First-principles data

crystal & symmetry & case & experiment & functional & remark & result \\
\hline
L21 TaCo₂Al & - & Li dopant on an Al site, 1 in 8 & - & DFT-HSE06 & - & substitutional energy 2.92 eV \\
TaWIr₃Co₃ & Amm2, orthorhombic & - & - & DFT-r2SCAN & - & unit cell dimension a 4.316 Å; unit cell dimension b 5.404 Å; lattice parameter c 9.210 Å; calculated density 17.29 g/cc; avg. NN distance rNN 2.601 Å; average nearest-neighbor distance around W (CN = 12) 2.674 Å \\
CdInGaO4 & Cm & Ag substituting for Cd, 1 in 4 & - & DFT-HSE06 & - & computed largest gap near EF 1.472 eV; computed E_LUMO − E_HOMO 1.472 eV; net magnetic moment of the simulation cell (spin only) 1 μB; maximum atom-resolved spin moment 0.520 μB \\
Pt9Zn2Sn & P4/mmm & - & - & DFT-r2SCAN & - & unit cell dimension a 3.944 Å; lattice parameter c 11.79 Å \\
ordered Sn₀.₀₆₂₅Si₀.₉₃₇₅ & Pmm2, orthorhombic & Ge dopant on a Si site (site 2 of 11), 1 in 30 & - & GW (G0W0@HSE06) & - & computed largest gap near EF 0.848 eV; computed E_LUMO − E_HOMO 0.848 eV \\
RbAg₃Te₂ & P3̄m1, trigonal & neutral vacant Ag site, 36-atom cell, from the pure elements & - & DFT-r2SCAN & - & E_form 1.03 eV \\
Li₃CeBi₂ (101̄0) surface & P3̄m1, trigonal & 12.1 Å film & - & DFT-PBEsol & - & maximum atom-resolved spin moment 0.993 μB \\
La₃SeO₃ & R3̄, rhombohedral & neutral vacant Se site, 28-atom cell & - & DFT-PBEsol & doubtful & net magnetic moment of the simulation cell (spin only) 0.130 μB; maximum atom-resolved spin moment 0.004 μB \\
Na₂MgSnSe₄ (100) surface & I4̄, tetragonal & 13.8 Å film & - & DFT-HSE06 & - & valence band maximum below the vacuum level 6.41 eV \\
MgTi2C & R-3m & - & - & AM05 & - & density of states within about 0.2 eV of the Fermi energy 0.563 states/eV per atom; average band velocity magnitude at EF 2.553 10⁵ m/s \\
Sr₄Ga₃Ge & Pmm2, orthorhombic & neutral Ga antisite on the Ge site, 32-atom cell, from the pure elements & - & SevenNet-l3i5 (machine-learned potential) & - & E_form 0.47 eV \\
AgNCO & P21/m & Bi substituting for C, 1 in 8 & - & PBE0-1/3 & - & computed E_LUMO − E_HOMO 3.501 eV; net magnetic moment of the simulation cell (spin only) 1 μB; maximum atom-resolved spin moment 0.711 μB \\
Ce₂N₂Se & P3̄m1, trigonal & - & c = 7.048 Å (single crystal, single-crystal X-ray diffraction) & DFT-HSE06 & - & unit cell dimension a 3.900 Å; lattice parameter c 6.916 Å; calculated density 7.058 g/cc; avg. NN distance rNN 2.405 Å; shortest nearest-neighbor distance 2.242 Å \\
TaSi₂ & P3₂12, trigonal & Na dopant on a Ta site, 1 in 9 & - & DFT-PBEsol & - & density of states within about 0.4 eV of the Fermi energy 0.285 states/eV per atom \\
In₇P₃As₄ & Imm2, orthorhombic & neutral P antisite on the As site (site 2 of 2), 28-atom cell, from the pure elements & - & PET-OMAD-S (machine-learned potential) & - & E_form -0.01 eV \\
Pu2Ni2Sn & P4/mbm & - & - & DFT-HSE06 & not the ground state & density of states within about 0.2 eV of the Fermi energy 0.486 states/eV per atom; spin polarization near the Fermi level 33.50 %; maximum atom-resolved spin moment 4.702 μB \\
Mn₂As & - & film, in (110) orientation,, about 8 Å thick & - & PBEsol+DMFT & - & computed band-gap energy 0.00 eV \\
NiTa₂Se₆ & - & Br dopant on a Se site (site 2 of 3) in a sheet, 1 in 18 & - & DFT-r2SCAN & - & unit cell dimension a 3.436 Å; unit cell dimension b 18.53 Å; z_max − z_min of the atomic positions 3.828 Å; average distance from the impurity site to the 3 nearest atoms 2.626 Å; change in the in-plane area per atom 0.665 % \\
TaSn₃Se₈ & P3̄m1, trigonal & neutral Se antisite on the Sn site (site 2 of 2), 36-atom cell & - & vdW-DF-C09 & - & density of states within about 0.4 eV of the Fermi energy 0.223 states/eV per atom \\
MgCu₂Se₂ (101̄1) surface & R3̄m, rhombohedral & 10.0 Å film & - & DFT-r2SCAN & - & electron affinity (EA) 4.11 eV \\
AgCu2I4 & I-4 & Br substituting for I, 1 in 20 & - & DFT-r2SCAN & - & unit cell dimension a 6.171 Å; lattice parameter c 11.85 Å; average distance from the impurity site to the 3 nearest atoms 2.529 Å; ΔV_atom/V_atom -0.807 % \\
Ba2TlPCl2 & P-6m2 & (11-20) surface, 4.4 Å film & - & DFT (LDA) & doubtful: it includes the strain energy of another functional's geometry & specific surface energy 0.39 J/m² \\
BaPtPdIn₂ (100) surface & P4/nmm, tetragonal & 4.7 Å film & - & DFT-r2SCAN & - & computed band-gap energy 0.00 eV \\
Sc4Cu2GaAl & R-3m & Pb substituting for Al, 1 in 4 & - & DFT-PBEsol & - & substitutional energy 0.03 eV \\